r2SCAN+D3(BJ) run on AuAlSeS (Pma2) finished: V/N = 23.7 Å3/atom
HSE06 run on Na2PbGeSe4 (Cm) finished: V/N = 25.7 Å3/atom
r2SCAN+D3(BJ) run on Hf2SnSe6 (P-3m1) finished: V/N = 25.6 Å3/atom
rev-vdW-DF2 run on Pb3Sn2S2Se3 (R3m), -1.5% biaxial strain in the (11-20) plane finished: V/N = 27.8 Å3/atom
PET-MAD-S 1.6 (machine-learned potential) run on TiGeO4 (Cmmm) finished: V/N = 9.9 Å3/atom
r2SCAN run on Hf3PbO8 (Immm), -1% biaxial strain in the (001) plane finished: V/N = 12.7 Å3/atom
Stillinger-Weber (force field) run on Zn3CdS2Se2 (Cm) finished: V/N = 22.6 Å3/atom
SevenNet-l3i5 (machine-learned potential) run on ScSe (P6_3/mmc) finished: V/N = 20.9 Å3/atom [lab value: ScSe (Fm-3m): volume = 20.09 Å³/atom (diffraction)]
LDA run on Sc3Te2S2 (C2/m) finished: V/N = 22.1 Å3/atom
r2SCAN run on SrRuTeO6 (P312), at 20 GPa finished: V/N = 12.1 Å3/atom
PET-OMAD-S (machine-learned potential) run on GaAl2P3 (C222_1) finished: V/N = 20.4 Å3/atom
BEEF-vdW run on Ru3AgNi2 (P3m1) finished: V/N = 13.8 Å3/atom
MACE-MPA-0 (machine-learned potential) run on AuGeAs2 (C2/m), +1% biaxial strain in the (100) plane finished: V/N = 21.4 Å3/atom
PBEsol run on AlB3P4 (Cm), -0.8% biaxial strain in the (010) plane finished: V/N = 13.4 Å3/atom
r2SCAN run on In3GaAl2N6 (P3m1), -2.4% biaxial strain in the (0001) plane finished: V/N = 12.7 Å3/atom
PBEsol run on Pb4SnTe5 (R-3m) finished: V/N = 33.0 Å3/atom
PET-OMat-S (machine-learned potential) run on BaAlAuGa2 (Imm2) finished: V/N = 23.3 Å3/atom
r2SCAN+D3(BJ) run on PbCl4 (C2/c), at 3 GPa finished: V/N = 25.3 Å3/atom
PET-OMAD-S (machine-learned potential) run on Cu2HgGeSe3Te (Cm) finished: V/N = 24.0 Å3/atom
GFN1-xTB (tight binding) run on GeSi9C2 (Pmm2), +0.8% uniaxial strain along [100] finished: V/N = 18.0 Å3/atom
HSE06 run on Li2SiS3 (Cmc2_1), at 2 GPa finished: V/N = 18.7 Å3/atom
LDA run on Cs3ClBr2 (P-3m1) finished: V/N = 41.2 Å3/atom
HSE06 run on HfTaCoNi (Amm2) finished: V/N = 14.9 Å3/atom
AM05 run on Ca3Ag2Ga (P4/mmm) finished: V/N = 23.9 Å3/atom